How well do first-principles methods describe C22H16N2O8 (P-1)?

Volume
- calculated, r2SCAN+rVV10: 9.3 Å³/atom
- experiment: 9.88 Å³/atom (293 K, diffraction)